DFT results

Calculations on skutterudite iridium triantimonide with PBEsol yield a bulk modulus of 109 GPa. When it is measured, the bulk modulus is 105 GPa (skutterudite).

With PBE, we obtain for Ga₆AlSb₇ (R3m, #160) (uniaxial ε_[0001] = +2.4%, ε_⊥ = 0) a computed band gap of 0.00 eV.

With PBEsol, we obtain for Li₂CdPb (Fm3̄m, #225) (remark: without LO-TO splitting) a top optical phonon of 290 cm-1.

Calculations on BaFe₂HfO₆ (R32, #155) with PBE (remark: not the ground state) yield an energy of formation of -2.02 eV/atom.

With PBEsol, we obtain for CuAlCr₂S₆ (R3, #146) an energy of formation of -0.65 eV/atom.

With MACE-MPA-0+D3(BJ) (machine-learned potential), we obtain for ordered In₀.₅Ga₀.₅S₀.₅Se₀.₅ (P3m1, #156) a lowest optical phonon at the zone centre (negative if imaginary) of 20.00 cm⁻¹.

Calculations on silicon carbide (R3̄m, #166) with r2SCAN yield a volume of 10.9 Å³/atom. In experiments on SiC (27-layer polytype, R3m), the volume is 10.34 Å³/atom (diffraction).

Calculations on an ultrathin sheet of ordered Zr₀.₅Ti₀.₅Te₂ (in-plane ε_xx = ε_yy = +1.2%) with HSE06 yield a work function of 4.87 eV.

With PBEsol, we obtain for CdZn₅Se₃Te₃ (P3m1, #156) an elastic constant C44 of 16.88 GPa, a Poisson's ratio (Hill average) of 0.328, a longitudinal speed of sound in a polycrystal of 3.782 km/s, a transverse speed of sound in a polycrystal of 1.915 km/s and an elastic Debye temperature of 215.7 K.

With rev-vdW-DF2, we obtain for orthorhombic germanium monoselenide (-3% (100) biaxial strain) an energy relative to the unstrained cell of 14.89 meV/atom and a mean in-plane stress, positive in tension of -3.555 GPa.

With PBEsol, we obtain for ordered Ga₀.₅Al₀.₅P₀.₅Sb₀.₅ (R3m, #160) (-1.5% (101̄0) biaxial strain) a volume of 23.8 Å³/atom.

Calculations on an ultrathin sheet of Hf₂ZrS₆ (in-plane ε_xx = ε_yy = -2%) with PBE (remark: doubtful) yield a mean electron mass of 0.39 m_e.